Calculations on SbAsS3 (Pnma) with HSE06+D3 yield a volume per atom of 22.1 Å³/atom.
With DFT (r2SCAN), we obtain for MgZnSe2 (P-4m2) a volume per atom of 24.5 Å³/atom.
Calculations on LuSb3O6 (R-3) with DFT (r2SCAN) yield a volume per atom of 16.0 Å³/atom.
Calculations on MgFeBr4 (R-3m) with r²SCAN+U yield a volume per atom of 27.6 Å³/atom.
With r²SCAN+rVV10, we obtain for GaSb2Te (P4/mmm) a volume per atom of 27.3 Å³/atom.
Calculations on InSe3 (P1) with HSE06+D3 yield a volume per atom of 27.4 Å³/atom.
Calculations on SrAl2O4 (P21) with r²SCAN+rVV10 yield a volume per atom of 13.5 Å³/atom. Experimentally, SrAl2O4 (P21) has a volume of 13.71 Å³/atom (diffraction).
With r²SCAN+rVV10, we obtain for Ag2In2GeS6 (Cc) a volume per atom of 23.0 Å³/atom.
With r²SCAN+rVV10, we obtain for CdZn2Te3 (Cc) a volume per atom of 30.2 Å³/atom.
Calculations on Ni5GaAl2 (Cmmm) with DFT (r2SCAN) yield a volume per atom of 11.4 Å³/atom.
Calculations on Co-åkermanite (Ca2CoSi2O7) with r²SCAN+U yield a volume per atom of 12.8 Å³/atom. When Ca2CoSi2O7 (P-421m) is measured, the volume is 12.80 Å³/atom (diffraction).
With r²SCAN+rVV10, we obtain for SrAu2GeS4 (I222) a volume per atom of 23.6 Å³/atom.
Calculations on SrPd6Sn4 (P-6m2) with DFT-PBEsol yield a volume per atom of 19.2 Å³/atom.
Calculations on PbZrO4 (Pnc2) with DFT (r2SCAN) yield a volume per atom of 13.0 Å³/atom.
With DFT (r2SCAN), we obtain for Cu6TaNbSe8 (F-43m) a volume per atom of 22.7 Å³/atom.
With hybrid DFT (HSE06), we obtain for Ba3W2O9 (C2/c) a volume per atom of 14.3 Å³/atom. As measured, Ba3W2O9 (R-3c) has a volume of 14.80 Å³/atom (diffraction).
Calculations on Sr2Y2O5 (Pbam) with DFT (r2SCAN) yield a volume per atom of 16.7 Å³/atom.
With hybrid DFT (HSE06), we obtain for LiSnCl3 (R3c) a volume per atom of 26.4 Å³/atom.
Calculations on PrScO3 (Pnma) with DFT (r2SCAN) yield a volume per atom of 13.1 Å³/atom. When it is measured, the volume is 13.01 Å³/atom (298 K, diffraction).
Calculations on NaGeTaO5 (C2/c) with r²SCAN+rVV10 yield a volume per atom of 12.6 Å³/atom. Measurements on NaGeTaO5 (C2/c) find a volume of 12.88 Å³/atom (295 K, diffraction).
With DFT (r2SCAN), we obtain for HfZr3N4 (P-3m1) a volume per atom of 12.0 Å³/atom.
With DFT (r2SCAN), we obtain for Pu2Si3 (Fmmm) a volume per atom of 22.1 Å³/atom.
With r²SCAN+rVV10, we obtain for Pb6Te5 (C2/m) a volume per atom of 34.8 Å³/atom.
Calculations on YSc2Zn9 (R-3m) with DFT (r2SCAN) yield a volume per atom of 16.5 Å³/atom.
Calculations on LaSiO3F (P-62c) with DFT (r2SCAN) yield a volume per atom of 13.1 Å³/atom. Experimentally, LaSiO3F (P-62c) has a volume of 13.15 Å³/atom (diffraction).
With vdW-DF-cx, we obtain for Pb2Bi2Se5 (P-3m1) a volume per atom of 28.5 Å³/atom.
Calculations on BaNiAl4 (Cmcm) with DFT (r2SCAN) yield a volume per atom of 20.1 Å³/atom.
With DFT (r2SCAN), we obtain for Co4Ru3 (I4/mmm) a volume per atom of 12.2 Å³/atom.
With r²SCAN+rVV10, we obtain for Ta3Ni7 (P-1) a volume per atom of 12.3 Å³/atom.
Calculations on MgZn4Te5 (P3m1) with HSEsol yield a volume per atom of 28.9 Å³/atom.
Calculations on Zn5SeS4 (I-4m2) with HSE06+D3 yield a volume per atom of 19.8 Å³/atom.
Calculations on Fe5B3 (I4/mcm) with DFT (r2SCAN) yield a volume per atom of 9.0 Å³/atom.